r2SCAN predicts that defect stannite zinc gallium selenide (I-42m, No. 121) (remark: without LO-TO splitting) has an ω_max(Γ) of 272 1/cm. As measured, ZnGa2Se4 (alloy, I-42m) has a highest zone-centre phonon of 265.3 cm⁻¹ (Raman). HSE06 with spin–orbit coupling gives Cu2HgSnSe2S2 (Fmm2, No. 42) a number density of carriers of each sign without doping at 300 K of 1.2e+14 cm^-3, a number density of carriers of each sign without doping at 600 K of 7.8e+16 cm^-3 and a number density of carriers of each sign without doping at 900 K of 9.6e+17 cm^-3. r2SCAN gives BaBiO(BO3) (Pnma, No. 62) a thermal expansion coefficient along the a axis at 300 K of 29.0 ppm/K, a b-axis CTE at 300 K of 11.6 ppm/K and a c-axis CTE at 300 K of 7.9 ppm/K. In experiments on BaBiO(BO3) (phase not stated), the linear thermal expansion coefficient is 11 10⁻⁶/K (polycrystal, crystallized glass sample). r2SCAN gives silver bismuth tungstate (AgBiW2O8) (I-4, No. 82) (remark: signs depend on the cell's orientation) a Pockels tensor component r51 (electronic part) of 0.71 pm/V, a Pockels tensor component r41 (electronic part) of -0.35 pm/V, a Pockels tensor component r13 (electronic part) of 0.66 pm/V and a Pockels tensor component r63 (electronic part) of -0.33 pm/V. r²SCAN+rVV10 predicts that SnTeSe4 (P2/m, No. 10) (at a temperature of 300 K) has a v_median of heat carriers along the axis of smallest κ of 1.1 km/s and a median relaxation time of heat-carrying phonons along the lowest-κ direction of 54 ps. r2SCAN predicts that Ba3Lu4O9 (R32, No. 155) (remark: without LO-TO splitting) has an ω_max(Γ) of 690 1/cm. r²SCAN with spin–orbit coupling predicts that electron carriers in CsBaPS4 (Pnma, No. 62) has a Seebeck coefficient α for a doping density of 1e+18/cm³ at 900 K of -592 μV K⁻¹, a Seebeck coefficient α for a doping density of 1e+19/cm³ at 900 K of -395 μV K⁻¹, a Seebeck coefficient α for a doping density of 1e+20/cm³ at 900 K of -206 μV K⁻¹ and a Seebeck coefficient α for a doping density of 1e+21/cm³ at 900 K of -72 μV K⁻¹. r2SCAN predicts that CaZrV2O8 (I-4m2, No. 119) has a highest polar longitudinal optical phonon frequency of 979 1/cm. r2SCAN gives CuScS2 (Pnma, No. 62) (at a temperature of 300 K) a median heat-carrier MFP of 34 nm, a median velocity of the phonons responsible for heat conduction of 2.9 km/s and a median relaxation time of heat-carrying phonons of 11 ps. r²SCAN+rVV10 predicts that C12H12Na2O14Rb2 (P-1, No. 2) (remark: has imaginary modes; without LO-TO splitting) has an ω_max(Γ) of 3537 1/cm. r2SCAN predicts that BaSiTeO6 (P-31c, No. 163) (at a temperature of 300 K) has a percentage ratio of third-order to harmonic forces under classical thermal sampling of 11, a percentage contribution of four-phonon processes to the scattering of heat-carrying phonons of 4 and a coherences' conductivity κC as a percentage of total lattice thermal conductivity of 3. r²SCAN with spin–orbit coupling gives holes in zinc-blende ZnSe (F-43m) a Seebeck coefficient α for a doping density of 1e+18/cm³ at 300 K of 499 μV K⁻¹, a Seebeck coefficient α for a doping density of 1e+19/cm³ at 300 K of 304 μV K⁻¹, a Seebeck coefficient α for a doping density of 1e+20/cm³ at 300 K of 132 μV K⁻¹ and a Seebeck coefficient α for a doping density of 1e+21/cm³ at 300 K of 46 μV K⁻¹. r2SCAN gives ErNbO4 (C2/c) an rms displacement of O along the a axis at 298 K of 0.082 angstrom, a r.m.s. amplitude of vibration of oxygen parallel to the b axis at 298 K of 0.079 angstrom and a root-mean-square displacement of oxygen along the c axis at 298 K of 0.082 angstrom. r2SCAN predicts that Cu4TiSe4 (I-42m) has a formation energy per atom of -0.6 eV atom⁻¹. r2SCAN predicts that orthorhombic SRO has a ⟨ωph⟩ of 305 1/cm, an equivalent Debye temperature for the first phonon frequency moment of 585 K, a largest gap in the phonon spectrum of 82 1/cm, a vibrational energy at 0 K of 56.7 meV/atom and a specific heat at constant volume at 298 K of 0.430 kJ/(kg K). In the lab, it shows a Debye temperature of 413 K (polycrystal, calorimetric, T^3 term of the low-temperature specific heat). r²SCAN+U predicts that La2Ni2O5 (C2/c) (remark: without LO-TO splitting) has an ω_max(Γ) of 673 1/cm.